Calculations on BiCsGeS4 in P21/c with PBE0 yield an a of 6.697 Å, a b-axis length of 7.067 Å, a lattice parameter c of 19.449 Å and a lattice parameter β of 111.93 deg. Calculations on B2 AuY with vdW-DF3-opt2 yield a formation energy of -0.92 eV per atom. With DD-RSH-CAM with spin-orbit coupling, we obtain for bytízite (Cu3SbSe3) (r²SCAN-relaxed geometry) a calculated band gap Eg of 1.52 eV. Experimentally, Cu3SbSe3 (Pnma) has an optical gap of 0.95 eV (roughly, from a Tauc plot for an indirect gap, at room temperature, by optical absorption, on a powder). With PBE0, we obtain for olivine Co2O4Si an a of 10.285 Å, a b-axis length of 6.009 Å and a lattice parameter c of 4.782 Å. Measurements on Co2O4Si (Pnma) find a = 10.296, b = 5.998, c = 4.781 Å (diffraction, on the paper's own axes). Calculations on ZnCr2O4 in Fd-3m with PBE+U yield an a of 8.427 Å. Measurements on ZnCr2O4 (Fd-3m) find a = 8.327 Å (spinel, X-ray diffraction). Calculations on AsNb2Rb3Se11 in Cc with PBEsol yield an a of 14.914 Å, a b-axis length of 13.423 Å, a lattice parameter c of 9.894 Å and a lattice parameter β of 98.28 deg. With r²SCAN+rVV10, we obtain for 312 MAX phase C2GeTi3 a modulus of elasticity in shear (isotropic) of 140 GPa, an orientation-averaged Young's modulus of 339 GPa, an isotropic transverse contraction ratio of 0.206, a C11 of 383 GPa, a C12 of 99.0 GPa and a C13 of 101 GPa. Experiment gives it a shear modulus of 142 GPa, a Young's modulus of 343 GPa (312 MAX phase) and a Poisson's ratio of 0.19 (300 K, ultrasonic pulse echo). With HSEsol, we obtain for B6Ba2H4O13 in P21 a calculated direct band gap of 7.24 eV. With r²SCAN+U, we obtain for CrF3 in R-3c a Cr spin moment of 2.40 Bohr magnetons. In the lab, it shows an ordered moment of 3 μB (for Cr, 4.2 K). With MS2, we obtain for tetradymite-type Sb2SeTe2 a formation energy of -0.17 eV per atom. Calculations on sulvanite-type Cu3NbS4 with r²SCAN yield a V/N of 20.7 Å³/atom. In experiments on it, the volume is 20.80 Å³/atom (294 K, diffraction). Calculations on C15 CePt2 with PBE (remark: in its own antiferromagnetic order) yield a net magnetization of 0.00 Bohr magnetons per atom. With OFR2, we obtain for AgZr2 in I4/mmm a V/N of 20.9 Å³/atom. When it is measured, the volume is 21.08 Å³/atom (diffraction). With PBE, we obtain for CeRu4P12 in Im-3 an a of 8.086 Å. Experiment gives it a = 8.042 Å (polycrystal, X-ray diffraction). With BEEF-vdW, with its ensemble's spread, we obtain for rutile MgF2 in P42/mnm a formation energy of -3.68 eV per atom. As measured, it has a formation enthalpy of -1124 kJ/mol (quoted CODATA key value). Calculations on Br2Ti in P-3m1 with BEEF-vdW, with its ensemble's spread yield a formation energy of -1.10 eV per atom. In experiments on it, the formation enthalpy is -405.43 kJ/mol, or -1.4007 eV/atom (powder, 298 K).